formula, space group, case, theory, result, experiment
BaMg₂Si₂, I4/mmm, -, GGA-PBEsol, lattice constant a 4.606 Å; lattice constant c 10.95 Å; density 3.463 g/cm³; mean distance to the nearest neighbour 2.774 Å, "a = 4.65, c = 11.09 Å (ThCr2Si2 type)"
Ca₂ZnN₂, I4/mmm, ε_biax = -0.8% in the (001) plane, GGA-PBEsol, lattice constant a 3.521 Å; lattice constant c 12.50 Å; density 3.719 g/cm³; mean distance to the nearest neighbour 2.050 Å; shortest distance from Zn to its first shell of neighbours 1.824 Å; longest distance from Zn to its first shell of neighbours 1.824 Å, "unstrained Ca2ZnN2 (I4/mmm): a = 3.583, c = 12.658 Å (powder X-ray diffraction)"
SrRh₂, Fd3̄m, -, GGA-PBEsol, lattice constant a 7.629 Å; density 8.778 g/cm³; mean distance to the nearest neighbour 2.853 Å, "a = 7.695 Å (MgCu2 type, sintered under argon), density 8.605 g/cm³ (Cu2Mg type (C15))"
NaCl-type sodium hydride, -, P = 12 GPa, GGA-PBEsol, lattice constant a 4.352 Å; density 1.933 g/cm³; mean distance to the nearest neighbour 2.176 Å; shortest distance from Na to its first shell of neighbours 2.176 Å; longest distance from Na to its first shell of neighbours 2.176 Å; change in volume -25.08 %, "NaH (rock salt, Fm-3m) at ambient pressure: a = 4.88 Å (X-ray diffraction); NaH (rock-salt, Fm-3m) at ambient pressure: density 1.4 g/cm³"
cubic double perovskite barium magnesium tungstate, -, P = 2.5 GPa, GGA-PBEsol, lattice constant a 8.041 Å; density 7.395 g/cm³; mean distance to the nearest neighbour 2.129 Å; shortest distance from Ba to its first shell of neighbours 2.844 Å; longest distance from Ba to its first shell of neighbours 2.844 Å; change in volume -1.741 %, "Ba2MgWO6 (Fm-3m) at ambient pressure: a = 8.112 Å (single crystal, 300 K, single-crystal X-ray diffraction)"
CaF2, Fm-3m, -, GGA-PBEsol, lattice constant a 5.418 Å; density 3.260 g/cm³; mean distance to the nearest neighbour 2.346 Å; shortest distance from Ca to its first shell of neighbours 2.346 Å; longest distance from Ca to its first shell of neighbours 2.346 Å, "a = 5.46 Å (cubic), density 3.19 g/cm³ (single crystal)"
rutile magnesium difluoride, P4₂/mnm, [001] axis strained uniaxially by +1%, GGA-PBEsol, lattice constant a 4.628 Å; lattice constant c 3.095 Å; density 3.122 g/cm³; mean distance to the nearest neighbour 1.988 Å; shortest distance from F to its first shell of neighbours 1.988 Å; longest distance from F to its first shell of neighbours 2.011 Å, "unstrained MgF2 (sellaite, P42/mnm): density 3.15 g/cm³ (specific gravity); unstrained MgF2 (tetragonal, P42/mnm): a = 4.621 Å"
tetragonal lanthanum carbide, -, ε_biax = +1.2% in the (001) plane, r²SCAN, lattice constant a 4.002 Å; lattice constant c 6.563 Å; density 5.149 g/cm³; mean distance to the nearest neighbour 1.737 Å; shortest distance from C to its first shell of neighbours 1.287 Å; longest distance from C to its first shell of neighbours 1.287 Å, "unstrained LaC2 (I4/mmm): a = 3.934, c = 6.572 Å (diffraction); unstrained LaC2 (tetragonal, I4/mmm): density 5.29 g/cm³ (298 K)"
barium triselenide (BaSe₃), P4̄2₁m, -, GGA-PBEsol, lattice constant a 7.221 Å; lattice constant c 4.134 Å; density 5.766 g/cm³; mean distance to the nearest neighbour 2.630 Å, "a = 7.28, c = 4.25 Å (powder, Guinier X-ray diffraction), density 5.52 g/cm³ (BaS3 type, X-ray powder diffraction)"
Ti2CuAl, P4/mmm, -, GGA-PBEsol, lattice constant a 2.801 Å; lattice constant c 7.509 Å; density 5.251 g/cm³; mean distance to the nearest neighbour 2.695 Å, -
2H-SiC, P63mc, -1.5% biaxial strain in the (0001) plane, GGA-PBEsol, lattice constant a 3.030 Å; lattice constant c 5.064 Å; density 3.308 g/cm³; mean distance to the nearest neighbour 1.863 Å; shortest distance from Si to its first shell of neighbours 1.863 Å; longest distance from Si to its first shell of neighbours 1.892 Å, "unstrained SiC (2H wurtzite, P63mc): density 3.2 g/cm³ (single crystal, X-ray density, X-ray diffraction); unstrained SiC (α, wurtzite, P63mc): a = 3.081, c = 5.039 Å"
AlBNAs, R3m, -3% uniaxial strain along [0001], GGA-PBEsol, lattice constant a 3.259 Å; lattice constant c 15.76 Å; density 4.356 g/cm³; mean distance to the nearest neighbour 1.779 Å; shortest distance from Al to its first shell of neighbours 1.946 Å; longest distance from Al to its first shell of neighbours 1.946 Å, -
cadmium carbodiimide (CdCN₂), R3̄m, -, GGA-PBEsol, lattice constant a 3.535 Å; lattice constant c 14.53 Å; density 4.827 g/cm³; mean distance to the nearest neighbour 1.517 Å, "a = 3.532, c = 14.555 Å (diffraction)"
zinc-blende GaSb, F-43m, at 2 GPa, GGA-PBEsol, lattice constant a 6.037 Å; density 5.780 g/cm³; mean distance to the nearest neighbour 2.614 Å; shortest distance from Sb to its first shell of neighbours 2.614 Å; longest distance from Sb to its first shell of neighbours 2.614 Å; change in volume -3.448 %, "GaSb (F-43m) at ambient pressure: density 5.619 g/cm³ (single crystal, 293 K); GaSb (zincblende, F-43m) at ambient pressure: a = 6.096 Å (298 K)"
rock-salt indium(II) telluride, -, -, GGA-PBEsol, lattice constant a 6.159 Å; density 6.893 g/cm³; mean distance to the nearest neighbour 3.079 Å; shortest distance from In to its first shell of neighbours 3.079 Å; longest distance from In to its first shell of neighbours 3.079 Å, "a = 6.16 Å (diffraction); InTe (tetragonal, I4/mcm): density 6.29 g/cm³"
Sr2NH, R-3m, -, GGA-PBEsol, lattice constant a 3.766 Å; lattice constant c 18.73 Å; density 4.121 g/cm³; mean distance to the nearest neighbour 2.622 Å; shortest distance from N to its first shell of neighbours 2.562 Å; longest distance from N to its first shell of neighbours 2.562 Å, -